formula, symmetry, system, functional, remark, result, measured
rutile-type RuO2, -, -, r2SCAN, -, mean atomic volume 10.4 Å³/atom, volume = 10.45 Å³/atom (diffraction)
BiIrRbO6, P312, -, vdW-DF-C09, doubtful: it includes the strain energy of another functional's geometry, formation energy per atom -1.12 eV per atom, -
CoMo5Ta2, Pmmm, in the W2Mo5Co lattice, r2SCAN, -, net spin moment 0.21 Bohr magnetons per atom, -
Ni2Ir3La, P6/mmm, -, MACE-MPA-0 (machine-learned potential), -, elastic stiffness constant C44 83.96 GPa; Voigt-Reuss-Hill Poisson ratio ν_VRH 0.317; vL (polycrystal) 4.544 km s⁻¹; polycrystalline transverse sound velocity 2.354 km s⁻¹; Debye temperature ΘD from the average sound velocity 307.1 K, -